Simulation summary

compound; symmetry; case; theory; volume [Å³ per atom]; measured
MoHfLi₂O₆; R3; under biaxial strain of +0.8% in the (0001) plane; revPBE; 12.3; -
TaSbSe₅; Cmcm; -; PBE; 47.7; -
corundum-type In₂O₃; -; under biaxial strain of +2.4% in the (0001) plane; LAK; 13.5; unstrained In2O3 (R-3c): volume = 12.61 Å³/atom (diffraction)
PtSr₂SeO₆; C2/m; -; PBEsol; 14.8; -